Computed values

KPtF3 [Pm-3m]; DFT (PBEsol); Poisson's ratio (Hill average): 0.431
wurtzite HgS [P63mc]; DFT (PBEsol); energy relative to the R3m structure: 0.02 meV/atom
Fe1 Ga1 [Pm3̄m]; r2SCAN meta-GGA; net moment: 1.12 μB per atom
Cu2 Hf3 Pt1 Zn3 [P6̄2m]; r2SCAN meta-GGA; volume: 16.2 Å³ per atom
Mn4Co5 [I4/mmm], +3.6% uniaxial strain along [100]; r2SCAN+rVV10; volume: 12.1 Å³ per atom
SrCa2MoN4 [Pmn21], at 4 GPa; PET-MAD-S 1.6 (machine-learned potential); volume: 14.7 Å³ per atom
Ga4AlP2As3 [Imm2]; r2SCAN meta-GGA; calculated smallest direct gap: 1.581 eV
Au1 Cu1 Fr1 K1 Te2 [P3m1]; PET-MAD-S 1.6 (machine-learned potential); elastic constant C44: 11.26 GPa; Poisson's ratio (Hill average): 0.281; longitudinal speed of sound in a polycrystal: 2.735 km/s; transverse speed of sound in a polycrystal: 1.508 km/s; elastic Debye temperature: 155.2 K
Rb2AgBiF6 [Fm-3m], on the lattice of Rb2AgYF6; DD-r2SCANH; calculated band gap: 5.90 eV
VFe2C [Pna21], -1.5% uniaxial strain along [100]; DFT (PBEsol); calculated band gap: 0.00 eV
Ge2 Ni3 Ta1 [P6₃/mmc]; DFT (PBEsol); volume: 12.7 Å³ per atom
C₈H₁₀N₂O₆ [P1]; r2SCAN+D3(BJ); volume: 8.9 Å³ per atom [experiment: volume 9.63 Å³/atom (293 K, diffraction)]
Mn2 Pb1 Si1 Y1 [I4mm]; rMS-RPBEl (remark: not the ground state); density of states within about 0.2 eV of the Fermi level: 0.476 states/eV per atom; spin polarisation near the Fermi level: -38.40 %; largest spin moment on one atom: 2.432 μB
NiGe2 [C2/m], -1.5% uniaxial strain along [100]; r2SCAN meta-GGA; lattice constant a: 8.179 Å; lattice constant b: 3.679 Å; lattice constant c: 6.970 Å; density: 7.564 g/cm³; mean distance to the nearest neighbour: 2.417 Å; shortest distance from Ni to its first shell of neighbours: 2.407 Å
PtPd2Zn6 [C2/m], -1.5% biaxial strain in the (001) plane; HISS; volume: 14.1 Å³ per atom
Ba1 Cu2 Sn2 [P4/nmm]; r2SCAN meta-GGA (remark: doubtful); density of states within about 0.2 eV of the Fermi level: 0.529 states/eV per atom
Co3 Ge1 Mn2 [P6₃/mmc]; HISS; calculated band gap: 0.00 eV
Ba1 Cu2 O2 [I4₁/amd]; HSEsol; calculated band gap: 2.57 eV
PbGe7SeTe7 [Cm]; PET-OMat-S (machine-learned potential); energy of formation: -0.14 eV per atom
cubic lanthanum titanium trioxide; r2SCAN meta-GGA (remark: without LO-TO splitting); top optical phonon: 636 cm⁻¹ [experiment: LaTiO3 (Pnma): highest zone-centre phonon 655 cm⁻¹ (300 K, polarized micro-Raman)]
Ba1 O8 Si1 V2 [P3̄m1]; r2SCAN meta-GGA; density: 3.825 g/cm³; mean distance to the nearest neighbour: 1.799 Å; lattice constant a: 5.305 Å; lattice constant c: 7.042 Å; mean distance from the Si site to its 6 nearest neighbours: 1.766 Å
Ag1 Pd1 Ta1 [I4mm]; r2SCAN meta-GGA; volume: 16.4 Å³ per atom
Bi4 La5 Sb1 [I4/m], uniaxially strained by +2% along [001], zero transverse strain; DFT (PBEsol); density of states within about 0.2 eV of the Fermi level: 0.146 states/eV per atom; energy relative to the unstrained cell: 5.322 meV/atom; uniaxial stress, positive in tension: 2.374 GPa
Ag2ZnSiS2Te2 [Fmm2]; HSE06 hybrid DFT; volume: 25.4 Å³ per atom